formula, space group, system, theory, remark, result, experimental value
GaInO3, "R-3c, No. 167", on the lattice of InAlO3, r2SCAN, -, theoretical minimum direct band gap 2.772 eV, "unstrained GaInO3 (β-Ga2O3 type, C2/m): band gap = 3.3 eV (approximate)"
wurtzite magnesium oxide, "P6_3mc, No. 186", -, PET-OMAD-S (machine-learned potential), -, mean atomic volume 11.9 Å³/atom, "MgO (Fm-3m): volume = 9.34 Å³/atom (300 K, diffraction)"
ε-iron monosilicide, -, -, CHGNet 0.3.0 (machine-learned potential), -, wavenumber of the lowest-lying optical phonon at the Brillouin zone centre (negative if imaginary) 70.36 1/cm, -
Au2CuSn3, Cmc21, "+2% biaxial strain in the (001) plane, other dimensions held", PBE, doubtful, energy relative to the unstrained structure 8.380 meV per atom, -
manganese(II) chloride, "R-3m, No. 166", on the lattice of CoCl2, rVV10, without LO-TO splitting, maximum zone-center phonon frequency (no LO-TO splitting) 265 1/cm, "unstrained MnCl2 (R-3m): highest zone-centre phonon = 234.5 cm⁻¹ (298 K, A1g mode, Raman)"
AlBSb2, "P3m1, No. 156", -, r2SCAN, -, theoretical electronic band gap 0.00 eV, -
wurtzite GaP, P63mc, -, r2SCAN, -, "speed of sound (shear waves, polycrystal) 3.745 km/s; Debye temperature from elastic constants 453.2 K", "GaP (F-43m): transverse speed of sound = 3.75 km/s; GaP (sphalerite, F-43m): Debye temperature = 446 K"
2H-WSe2, P63/mmc, -3.6% uniaxial strain along [0001], LDA, -, mean atomic volume 18.9 Å³/atom, unstrained WSe2 (P63/mmc): volume = 20.26 Å³/atom (diffraction)
Cd2Mg3O5, "Immm, No. 71", +3% biaxial strain in the (001) plane, MACE-MPA-0+D3(BJ) (machine-learned potential), -, mean atomic volume 11.4 Å³/atom, -
hafnium titanate, "I4_1md, No. 109", at 15 GPa, r2SCAN, -, hole effective mass m_h* harmonically averaged over directions 1.851 m_e, -
BiSbSe2Te, R3m, -, PBE+D3(BJ), -, mean atomic volume 28.8 Å³/atom, -
Al3P2As, Cm, -, PET-OMat-S (machine-learned potential), -, G_VRH 43.92 GPa; Young's modulus (Voigt–Reuss–Hill average) 110.8 GPa; highest zone-center phonon frequency of the computed cell 423.1 1/cm; energy per atom referenced to the Imm2 atomic arrangement 2.182 meV per atom, -
PbCaFeNbO6, F-43m, -, RPBE, -, maximum local spin moment 4.036 μB, -
aluminum chloride, -, "free-standing 2D crystal, +2% biaxial strain in its plane", PBE, without LO-TO splitting, maximum zone-center phonon frequency (no LO-TO splitting) 461 1/cm, -
hexagonal mercuric oxide, -, +1.5% uniaxial strain along [1-100], HSE06@PBE, -, theoretical electronic band gap 2.20 eV, "unstrained HgO (montroydite, Pnma): band gap = 1.9 eV"
MoSiC2, P-4m2, -, r2SCAN, -, formation energy 0.36 eV atom⁻¹, -